In the lab, unstrained PbO2 (P42/mnm) shows a highest zone-centre phonon of 653 cm⁻¹ (Raman). HSE06 predicts that PbO2 (space group I4/m) (-3% uniaxial strain along [110]) (remark: without LO-TO splitting) has a highest zone-center phonon frequency of 661 cm⁻¹. TPSS predicts that monoclinic Fe4AlGaB4 (space group C2/m) has a net magnetic moment of 0.56 μB per atom. vdW-DF-cx predicts that orthorhombic BAl3P3Sb (space group Amm2) has a hole mass (harmonic mean over directions) of 0.295 m_e. RPA@r2SCAN predicts that rhombohedral MgIn2HfO6 (space group R3) has a formation energy of -2.62 eV per atom.